Computed values

compound	symmetry	case	functional	remark	result	observed
In3BP3Sb	P3m1	on the lattice of Ga3BP3Sb	HSE06 hybrid DFT	-	calculated band gap 0.0 eV	-
In3AlP4	P-4m2	-	r2SCAN meta-GGA	-	lowest optical phonon at the zone centre (negative if imaginary) 63.54 cm⁻¹; mean lattice thermal conductivity at 300 K 32.73 W/(m K); lattice thermal conductivity across the c axis at 300 K 36.15 W/(m K); lattice thermal conductivity along the c axis at 300 K 25.87 W/(m K); mean lattice thermal conductivity at 300 K with a single isotope of each element 32.84 W/(m K)	-
In$_4$P$_3$Bi	P$\bar{4}$3m	lattice fixed to that of In$_4$As$_3$Bi	DFT (PBEsol)	-	lowest optical phonon at the zone centre (negative if imaginary) 48.93 cm⁻¹	-
VAu$_5$	P2/m	(001) plane strained biaxially by +1.5%	vdW-DF-cx	-	net magnetic moment 0.0 μB per atom	-
BaLuO$_6$I	P312	biaxially strained by +3% in the (0001) plane, cell otherwise fixed	MACE-MPA-0 (machine-learned potential)	without LO-TO splitting	highest zone-center phonon frequency 644 cm⁻¹	-
BaZnCO$_3$F$_2$	P6$_3$/m	-	r2SCAN meta-GGA	-	calculated band gap 5.8 eV	-
Cu$_5$Si	P$\bar{6}$2m	uniaxially strained by -1% along [11$\bar{2}$0]	PET-MAD-S 1.6 (machine-learned potential)	-	lowest optical phonon at the zone centre (negative if imaginary) 131.2 cm⁻¹	-
delafossite CuAlO2	R-3m	-	DFT (PBEsol)	-	volume 10 Å³ per atom	volume 10.04 Å³/atom (diffraction)
Hf$_2$Ti$_2$SSe$_7$	P3m1	biaxially strained by +2% in the (0001) plane, cell otherwise fixed	r2SCAN+D3(BJ)	without LO-TO splitting	highest zone-center phonon frequency 309 cm⁻¹	-
AgHg$_2$GaTe$_4$	I$\bar{4}$2m	biaxially strained by +2.4% in the (001) plane, cell otherwise fixed	r2SCAN meta-GGA	-	lowest optical phonon at the zone centre (negative if imaginary) 25.06 cm⁻¹	-
LuAt$_3$	Cmcm	lattice fixed to that of LaAt$_3$	r2SCAN+D3(BJ)	-	mean distance to the nearest neighbour 3.219 Å; mean distance from the Lu site to its 8 nearest neighbours 3.339 Å	-
BaMgSbF	P4/nmm	-	DFT (PBEsol)	-	bulk modulus 42 GPa	-
MgGa$_2$Se$_4$	P$\bar{4}$2m	-	DFT-LDA	-	mean electron effective mass 0.15 electron masses	-
Sc$_4$CO	P2/m	-	DFT (PBEsol)	-	calculated band gap 0.0 eV	-
YRh$_3$B$_2$	P6/mmm	-	r2SCAN meta-GGA	-	lowest optical phonon at the zone centre (negative if imaginary) 96.97 cm⁻¹; resistivity from phonons at 300 K (in the basal plane) 78.65 μΩ cm; resistivity from phonons at 300 K (along c) 13.99 μΩ cm; electron-phonon coupling constant λ 0.730; electrons' mean free path at 300 K 4.926 nm	-
CaZnP	C2/m	-	r2SCAN meta-GGA	-	formation energy -0.9 eV per atom	-